With r2SCAN+U, with HSE06's ε∞, we obtain for GdO₆SbTi [P312, no. 149] a static dielectric constant of 20.

With r2SCAN meta-GGA, we obtain for the (102) surface plane of LuO₉Ta₃ [P2₁/m, no. 11] a surface energy of 1.1 J/m².

Calculations on Ca₄Ge₄O₁₁ [P1, no. 1] with r2SCAN+rVV10 yield a bulk modulus of 120 GPa.

Calculations on Cd2Sn3O8 [C2/m] with r2SCAN meta-GGA yield a volume of 14 Å³ per atom.

With AMSET (on r2SCAN's bands), we obtain for HfGeO4 [I41/a] a mobility of electrons in the photodiode of 37.5 cm²/(V s) and a mobility of holes in the photodiode of 7.6 cm²/(V s).

Calculations on BaBr₄Cs₂ [I-42d, no. 122] with full matrix elements in PBEsol, on HSE06's bands yield an electron mobility from full matrix elements of 28 cm²/(V s) and a hole mobility from full matrix elements of 1 cm²/(V s).

With r2SCAN meta-GGA, we obtain for Cd₂SSe [P3m1, no. 156] a lattice thermal conductivity in its best direction at 300 K by the Boltzmann equation in r2SCAN of 8.15 W/(m K).

With DFT (PBEsol), we obtain for N₄TiZr₃ [R-3m, no. 166] a formation energy of -1.9 eV per atom.

Calculations on Nb₂SeTe₂ [P2₁/m, no. 11] with PBEsol with the coupling to phonons, with spin-orbit coupling yield a Sommerfeld coefficient γ, with spin-orbit coupling of 9.43 mJ/(mol K²).

Calculations on CoGe₆Lu₂ [C2/m, no. 12] with DFT (PBEsol) yield a phonon-limited resistivity at 300 K along the best direction of 43.14 μΩ cm, a ratio of the highest to the lowest resistivity by direction of 1.87, a phonon-limited resistivity at 77 K by Ziman's formula of 9.19 μΩ cm, a rise of the phonon-limited resistivity with temperature at 300 K of 0.362 % per K, a Drude lifetime of the electrons at 300 K of 11.3 fs and a plasma energy in PBEsol of 2.74 eV.

With HSEsol, we obtain for Ag₂Ga₂SeTe₃ [C2, no. 5] a static dielectric constant of 11.

With r2SCAN meta-GGA, we obtain for AlGa₃O₆ [P-1, no. 2] a lattice thermal conductivity along a at 300 K by the Boltzmann equation in r2SCAN of 17.35 W/(m K), a lattice thermal conductivity along b at 300 K by the Boltzmann equation in r2SCAN of 13.86 W/(m K), a lattice thermal conductivity along c at 300 K by the Boltzmann equation in r2SCAN of 16.81 W/(m K), a free path beyond which half of the heat is carried at 300 K by the Boltzmann equation in r2SCAN of 100.6 nm, a mean lattice thermal conductivity with one isotope of each element at 300 K by the Boltzmann equation in r2SCAN of 15.87 W/(m K) and a share of the heat-carrying phonons' scattering that is by four-phonon collisions at 300 K by the Boltzmann equation in r2SCAN of 3.0 %.

Calculations on BaCaAlF7 [P2/c] with r2SCAN meta-GGA yield a lattice thermal conductivity in its best direction at 300 K by the Boltzmann equation in r2SCAN of 1.63 W/(m K).

Calculations on Mg₈O₁₆V₅ [P1, no. 1] with Meep, on r2SCAN+U with the gap of HSE06 yield a wire-grid extinction ratio at 365 nm of 0.6 dB and a wire-grid transmittance at 365 nm of 93 %.

In the lab, La2MgTiO6 (P21/c) shows a volume of 12.10 Å³/atom (diffraction). With r2SCAN meta-GGA, we obtain for double perovskite lanthanum magnesium titanate a volume of 12 Å³ per atom.

Calculations on the (151) surface of Ta5V [Cmmm] with r2SCAN meta-GGA yield a work function of 4.3 eV.